crystal & space group & case & method & result & measured \\
\hline
Tl$_2$TeI$_6$ & P2$_1$/c & - & r2SCAN+D4 & volume 41.6 Å³ per atom & volume = 40.12 Å³/atom (diffraction) \\
ZrSiS & P4/nmm & - & LAK & isotropic shear modulus 88.1 GPa; isotropic Young's modulus 213 GPa; isotropic Poisson's ratio 0.212; elastic constant C11 269 GPa; elastic constant C12 64.3 GPa; elastic constant C13 79.5 GPa & - \\
TbPO4 & I41/amd & - & optB88-vdW & lattice constant a 6.943 Å; lattice constant c 6.089 Å & a = 6.931, c = 6.061 Å (diffraction) \\
GdPd & Cmcm & r2SCAN-optimized structure & RPA & formation energy -0.88 eV per atom & formation enthalpy = -165 kJ/mol (by direct synthesis calorimetry) \\
K$_3$Ta$_2$AsS$_{11}$ & Cc & - & vdW-DF2 & volume 27.0 Å³ per atom & volume = 24.22 Å³/atom (100 K, diffraction) \\
ceria (CeO$_2$) & - & - & revPBE+D3 & static dielectric constant 30.0 & static permittivity = 26 (bulk) \\
antifluorite Rb$_2$S & Fm$\bar{3}$m & - & BLYP & formation energy -1.12 eV per atom & formation enthalpy = -362 kJ/mol (298 K, thermochemical tables) \\
Rb$_2$CuCl$_4$ & Cmce & - & LAK & isotropic shear modulus 8.21 GPa; isotropic Young's modulus 21.7 GPa; isotropic Poisson's ratio 0.324; elastic constant C11 47.5 GPa; elastic constant C12 13.9 GPa; elastic constant C13 14.6 GPa & - \\
BaHo$_2$ZnO$_5$ & Pnma & - & r2SCAN+D3 & lattice constant a 12.228 Å; lattice constant b 5.665 Å; lattice constant c 7.000 Å & a = 12.342, b = 5.712, c = 7.071 Å (powder X-ray Rietveld refinement, on the paper's own axes) \\
rock-salt CaSe & Fm$\bar{3}$m & - & r2SCANh & highest phonon at Γ with LO-TO splitting 267 cm⁻¹; LO phonon at Γ 267 cm⁻¹ & zone-centre LO phonon = 220 cm⁻¹ \\
PbCu$_2$O$_2$ & C2/c & - & r2SCAN+rVV10 & volume 14.6 Å³ per atom & volume = 15.08 Å³/atom (diffraction) \\
trigonal SbI$_3$ & - & - & r2SCANh & calculated band gap 2.91 eV & band gap = 2.3 eV \\